Calculated properties

| Crystal | Space group | Case | Theory | net magnetic moment μ [μB/atom] | observed |
|---|---|---|---|---|---|
| Mn2CoGe | P4/mmm | +3% biaxial strain in the (001) plane | BEEF-vdW | 1.64 | unstrained Mn2CoGe (F-43m): saturation moment per atom 0.7475 μB (polycrystal, 5 K, SQUID) |
| intermetallic NbFe<sub>2</sub>Co<sub>8</sub> | No. 12 | - | r2SCAN meta-GGA | 1.56 | - |